HSE06 gives a neutral sulfur vacancy (site 3 of 4) in Mg3Cd3S4Te2 [Cm, no. 8] (36-atom supercell) a calculated widest gap in the density of states around EF of 1.723 eV and a calculated E_LUMO − E_HOMO of 1.723 eV.
Measurements on undoped AgAlSnSe4 (tetragonal) find a band gap of 1.85 eV. HSE06 predicts that P substituting for Se in AgAlSnSe4 [I-4] (1 in 20) has a calculated widest gap in the density of states around EF of 1.422 eV, a calculated E_LUMO − E_HOMO of 1.422 eV, a net μ_spin per cell of 1 μ_B and a largest local spin magnetic moment μ_spin of 0.457 μ_B.
DD-RSH-CAM predicts that ordered Hf0.75Ti0.25O2 [P-43m, no. 215] has a calculated widest gap in the density of states around EF of 6.420 eV and a calculated E_LUMO − E_HOMO of 6.420 eV.
HSE06 predicts that zinc-site silver in Mg5ZnO6 [P4/mmm, no. 123] (1/4 substitution) has a calculated widest gap in the density of states around EF of 2.825 eV and a calculated E_LUMO − E_HOMO of 0.000 eV.
r2SCAN+D3(BJ) gives sodium-site lead (site 1 of 2) in KNa2LaCl6 [R3, no. 146] (1/6 substitution) a calculated widest gap in the density of states around EF of 3.124 eV and a calculated E_LUMO − E_HOMO of 1.421 eV.
HSE06 predicts that a neutral B vacancy (site 2 of 3) in Fe3B7O13Cl [R3c] (48-atom cell) (remark: doubtful) has a calculated widest gap in the density of states around EF of 0.757 eV.
r2SCAN gives silicon-site germanium in ordered ZnSn0.5Si0.5As2 [I-4, no. 82] (1/4 substitution) a calculated widest gap in the density of states around EF of 0.840 eV and a calculated E_LUMO − E_HOMO of 0.840 eV.
In the lab, Sc2O3 (Ia-3) shows an optical gap of 5.65 eV (polycrystal, Tauc analysis of the UV absorption edge). PBEsol+SOC predicts that C-type Sc2O3 has a calculated widest gap in the density of states around EF of 3.832 eV and a calculated E_LUMO − E_HOMO of 3.832 eV.
HSE06 predicts that a neutral lutetium vacancy (site 2 of 2) in YLu2ScO6 [R3, no. 146] (30-atom supercell) has a calculated widest gap in the density of states around EF of 4.230 eV, a calculated E_LUMO − E_HOMO of 0.057 eV, a net μ_spin per cell of 3 μ_B and a largest local spin magnetic moment μ_spin of 0.562 μ_B.
In experiments on undoped MgSe (zincblende, F-43m), the band gap is 4.0 eV. WC predicts that magnesium-site silver in wurtzite MgSe (1/24 substitution) has a calculated widest gap in the density of states around EF of 2.173 eV and a calculated E_LUMO − E_HOMO of 0.063 eV.
DD-RSH-CAM gives a neutral Hf interstitial in Hf4ZrS9Se [P3m1] (60-atom cell) a calculated widest gap in the density of states around EF of 0.541 eV and a calculated E_LUMO − E_HOMO of 0.000 eV.
DD-r2SCANH predicts that a neutral oxygen vacancy (site 4 of 4) in HfGe3O8 [P2/m, no. 10] (48-atom supercell) has a calculated widest gap in the density of states around EF of 3.614 eV and a calculated E_LUMO − E_HOMO of 3.614 eV.
When undoped CuGaO2 (R-3m) is measured, the band gap is 2.55 eV (powder, optical absorption). r2SCAN predicts that gallium-site phosphorus in delafossite CuGaO2 [R-3m, no. 166] (25% P substitution) has a calculated widest gap in the density of states around EF of 1.422 eV and a calculated E_LUMO − E_HOMO of 1.422 eV.
DD-RSH-CAM gives aluminum-site lithium in rhombohedral BiAlO3 (1/8 substitution) a calculated widest gap in the density of states around EF of 2.508 eV and a calculated E_LUMO − E_HOMO of 2.378 eV.
r2SCAN+rVV10 predicts that germanium-site tin (site 5 of 8) in ordered GeS0.375Se0.5Te0.125 [Pm, no. 6] (1/16 substitution) has a calculated widest gap in the density of states around EF of 1.041 eV and a calculated E_LUMO − E_HOMO of 1.041 eV.
HISS predicts that Cs2CoS2F [P-3m1, no. 164] has a calculated widest gap in the density of states around EF of 2.540 eV and a calculated E_LUMO − E_HOMO of 2.540 eV.
r2SCAN predicts that platinum-site gallium in Sr3CoPtO6 [R-3c, no. 167] (1/4 substitution) (remark: doubtful: the run may have ended in a false, metastable or unconverged electronic or spin state) has a calculated widest gap in the density of states around EF of 1.738 eV and a calculated E_LUMO − E_HOMO of 0.000 eV.
r2SCAN+rVV10 gives Ba6PtS5 [C2/m] a calculated widest gap in the density of states around EF of 2.874 eV and a calculated E_LUMO − E_HOMO of 2.874 eV.
r2SCAN gives a neutral hydrogen interstitial in pyrite-type PtP2 [Pa-3, no. 205] (24-atom supercell) a calculated widest gap in the density of states around EF of 0.933 eV and a calculated E_LUMO − E_HOMO of 0.000 eV.
HSE06 gives silicon-site antimony (3-fold site) in GeSi2C3 [Cm, no. 8] (1/12 substitution) a calculated widest gap in the density of states around EF of 0.999 eV and a calculated E_LUMO − E_HOMO of 0.000 eV.
HSE06 gives a neutral sulfur vacancy (site 4 of 7) in Cd3Zn4S7 [Cm, no. 8] (28-atom supercell) a calculated widest gap in the density of states around EF of 2.554 eV and a calculated E_LUMO − E_HOMO of 2.554 eV.
DD-RSH-CAM predicts that SrRhO6I [P312, no. 149] has a calculated widest gap in the density of states around EF of 5.064 eV and a calculated E_LUMO − E_HOMO of 5.064 eV.
LC-ωPBE predicts that RuAgBi2O6 [R3, no. 146] has a calculated widest gap in the density of states around EF of 6.346 eV, a calculated E_LUMO − E_HOMO of 6.346 eV and a largest local spin magnetic moment μ_spin of 1.874 μ_B.
MS0 gives tin-site silicon in Ag2CdSnS4 [Pmn21, no. 31] (1/4 substitution) a calculated widest gap in the density of states around EF of 0.902 eV and a calculated E_LUMO − E_HOMO of 0.902 eV.
HSE06 gives the neutral zinc self-interstitial in Ra2ZnBi2 [C2/c, no. 15] (30-atom supercell) a calculated widest gap in the density of states around EF of 0.318 eV and a calculated E_LUMO − E_HOMO of 0.318 eV.
LDA gives a neutral boron vacancy in Al3B2As5 [Cm, no. 8] (30-atom supercell) a calculated widest gap in the density of states around EF of 0.444 eV and a calculated E_LUMO − E_HOMO of 0.000 eV.
SCAN+rVV10 gives a neutral indium vacancy (site 4 of 4) in ordered InP0.5As0.5 [P1, no. 1] (32-atom supercell) a calculated widest gap in the density of states around EF of 0.448 eV and a calculated E_LUMO − E_HOMO of 0.000 eV.
HSE06 gives Al7P5Sb2 [Cm, no. 8] a calculated widest gap in the density of states around EF of 0.779 eV and a calculated E_LUMO − E_HOMO of 0.779 eV.
HSE06 gives a neutral O vacancy (3-fold site) in KInW2O8 [P-3m1] (36-atom cell) a calculated widest gap in the density of states around EF of 4.331 eV and a calculated E_LUMO − E_HOMO of 4.331 eV.
HSE06 predicts that S substituting for Sb (site 6 of 7) in In2Al6AsSb7 [P3m1] (1 in 28) (remark: doubtful) has a calculated widest gap in the density of states around EF of 0.490 eV, a net μ_spin per cell of 0.000 μ_B and a largest local spin magnetic moment μ_spin of 0.000 μ_B.
OFR2 gives a neutral oxygen interstitial in Tl4ZrTe4 [C2/m, no. 12] (27-atom supercell) a calculated widest gap in the density of states around EF of 1.062 eV and a calculated E_LUMO − E_HOMO of 1.062 eV.
Measurements on InSe (P-6m2) find a band gap of 1.31 eV (4 K, near-band-edge photoluminescence peak). DD-RSH-CAM predicts that ε-InSe has a calculated widest gap in the density of states around EF of 1.415 eV and a calculated E_LUMO − E_HOMO of 1.415 eV.